DFT results

r2SCAN gives zinc tetracyanoplatinate (P-42m) a volume of 16 Å³ per atom.
r2SCAN+rVV10 gives orthorhombic potassium thioantimonate a volume of 28 Å³ per atom. As measured, K3SbS4 (Cmc21) has a volume of 29.12 Å³/atom (diffraction).
r2SCAN+D4 predicts that AuSbTe (P3m1) has a volume of 25 Å³ per atom.
r2SCAN gives cesium hexafluorobismuthate (R-3) a volume of 19 Å³ per atom. Measurements on it find a volume of 18.78 Å³/atom (diffraction).
r2SCAN+rVV10 predicts that Li2HfS3 (lithium hafnium sulfide) (R-3) has a volume of 18 Å³ per atom.
PBEsol predicts that RhIrBiSb (rhodium iridium bismuth antimonide) (P3m1) has a volume of 20 Å³ per atom.
PBE gives NbNi4 intermetallic (I4/m) a volume of 12 Å³ per atom.
r2SCAN+rVV10 gives potassium tetratitanate (C2/m) a volume of 13 Å³ per atom.
r2SCAN gives SmCuO3 (samarium copper oxide) (R-3c) a volume of 11 Å³ per atom.
r2SCAN gives KInS2 (potassium indium sulfide) (C2/c) a volume of 28 Å³ per atom. Experiment gives KInS2 (C2/c) a volume of 27.91 Å³/atom (diffraction).
r2SCAN gives Na2LiAlF6 (sodium lithium aluminum fluoride) (R-3) a volume of 10 Å³ per atom. Experimentally, Na2LiAlF6 (P21/c) has a volume of 10.63 Å³/atom (293 K, diffraction).
PBE gives Li2Rh3Bi3 intermetallic (P63/mcm) a volume of 20 Å³ per atom.
r2SCAN+rVV10 gives CsHBr2 (Immm) a volume of 37 Å³ per atom.
r2SCAN predicts that CsUO3I (Cmcm) has a volume of 27 Å³ per atom.
r2SCAN gives CaYCd2 intermetallic (Fm-3m) a volume of 27 Å³ per atom.
r2SCAN predicts that CaPb2F6 (calcium lead fluoride) (Immm) has a volume of 16 Å³ per atom.
r2SCAN+rVV10 gives RbHIBr (Ima2) a volume of 33 Å³ per atom.
r2SCAN+U+rVV10 gives Cs2HgMnCl6 (Fm-3m) a volume of 28 Å³ per atom.
optB86b-vdW gives Li2PdPt intermetallic (R-3m) a volume of 14 Å³ per atom.
r2SCAN gives TiNbP4 (titanium niobium phosphide) (Cm) a volume of 16 Å³ per atom.
PBEsol gives Cs2NiP (cesium nickel phosphide) (P21/m) a volume of 40 Å³ per atom.
r2SCAN gives Zr3Pt3Sb4 (zirconium platinum antimonide) (I-43d) a volume of 21 Å³ per atom.
HSE06 predicts that Cu6Hg3As4S12 (R3) has a volume of 21 Å³ per atom. In experiments on it, the volume is 20.43 Å³/atom (diffraction).
r2SCAN+rVV10 gives MnH3AsO6 (P1) a volume of 9 Å³ per atom.